DFT-PBE run on FeNi2 in I4/mmm, (100) surface, 3.8 Å film finished: mean nearest-neighbour distance = 2.377 Å, slab thickness d between the centres of the outermost atoms = 2.362 Å, shortest interatomic distance = 2.281 Å
DFT (LDA) run on monoclinic AgP2VSe6 in #5, freestanding sheet, 1 ML (remark: doubtful: it includes the strain energy of another functional's geometry) finished: ΔH_f = -0.17 eV/atom
AM05 run on rocksalt SrSe in #225 finished: mean atomic volume = 30.1 A^3/atom [experiment: volume 30.23 Å³/atom (diffraction)]
HSEsol run on tetragonal ordered Zr0.5Ti0.5O2 in #119, (100) facet, 5.8 Å thick film finished: VBM depth below vacuum = 7.74 eV
DFT-PBEsol run on SnSi7C4Ge4 in P3m1 finished: mean density of states in a window of roughly ±0.4 eV centred on E_F = 0.146 states/eV per atom
BLYP run on Li2TaNbO6 in C2 finished: mean atomic volume = 13.1 A^3/atom
revPBE run on tetragonal lanthanum aluminum germanide LaAlGe in #109 (remark: doubtful) finished: mean density of states in a window of roughly ±0.2 eV centred on E_F = 0.226 states/eV per atom
PET-MAD-S 1.6 (machine-learned potential) run on hexagonal gallium vanadium carbide GaVC2 in #186, (11-20) facet, 6.6 Å thick film finished: surface energy γ = 1.87 J/m2
hybrid DFT (HSE06) run on ZrSe2 in P21/c, Ta substituting for Zr, 12.5% Ta finished: calculated E_gap (HOMO-LUMO) = 0.469 eV, M_tot per cell = 1 μ_B, maximum atom-resolved spin moment = 0.666 μ_B
PBE+SOC run on cubic ordered KI0.25Cl0.75 in #221 finished: ΔH_f = -2.02 eV/atom
DFT (LDA) run on CoNi3Si2 in P21/m, (010) surface, 5.5 Å film finished: mean density of states in a window of roughly ±0.2 eV centred on E_F = 0.744 states/eV per atom
DFT-PBE run on Pd4Al3Ge in R3 finished: mean density of states in a window of roughly ±0.4 eV centred on E_F = 0.206 states/eV per atom
PBE+D4 run on rhombohedral SbGaSe2Te in #160 finished: density of states at the Fermi level = 0.139 states/eV per atom
DFT (LDA) run on VGe2Sb in R3m finished: wavenumber of the lowest-lying optical phonon at the Brillouin zone centre (negative if imaginary) = 86.18 cm⁻¹
hybrid DFT (HSE06) run on trigonal ordered Cd0.5Hg0.5Te in #156, (11-20) facet, 11.5 Å thick film finished: EA = 4.04 eV
DFT-PBE run on orthorhombic palladium nickel silicide PdNiSi2 in #31, (100) facet, 10.2 Å thick film finished: mean density of states in a window of roughly ±0.2 eV centred on E_F = 0.382 states/eV per atom
PBE+D3(BJ) run on orthorhombic ordered W0.25Mo0.75S1.5Se0.5 in #25, Bi atom occupying a Se lattice site, 1 in every 4 substituted (remark: doubtful: the moment doesn't fit the electron count, so bands are partly filled on this k-mesh) finished: M_tot per cell = 0.751 μ_B, maximum atom-resolved spin moment = 0.100 μ_B
DFT-PBEsol run on rocksalt PbSe in #225 finished: mean atomic volume = 28.3 A^3/atom [experiment: volume 28.45 Å³/atom (120 K, diffraction)]
DFT-PBE run on cubic ordered Ti3Al0.75In0.25N in #229 finished: mean density of states in a window of roughly ±0.4 eV centred on E_F = 0.976 states/eV per atom
DFT (r2SCAN) run on monoclinic intermetallic TaW in #12, (100) facet, 11.2 Å thick film finished: mean density of states in a window of roughly ±0.2 eV centred on E_F = 0.881 states/eV per atom
PET-MAD-S 1.6 (machine-learned potential) run on monoclinic GeSi2 in #6, neutral Ge vacancy defect (site 2 of 4), Si-rich limit, 24-atom supercell finished: energy of formation = 3.88 eV
PET-OMAD-S (machine-learned potential) run on orthorhombic titanium silicide TiSi in #65, (010) facet, 6.2 Å thick film finished: surface energy γ = 1.26 J/m2
DFT-PBE run on monoclinic ordered Ge0.2Si0.8 in #8, neutral Ge vacancy defect (site 2 of 2), 30-site supercell finished: mean radial shift ⟨Δr⟩ of the defect's first neighbours (negative if inward) = -0.346 Å, greatest distance moved by any host atom = 0.523 Å
DFT-PBEsol run on InCu3O2 in R-3m finished: mean density of states in a window of roughly ±0.4 eV centred on E_F = 0.111 states/eV per atom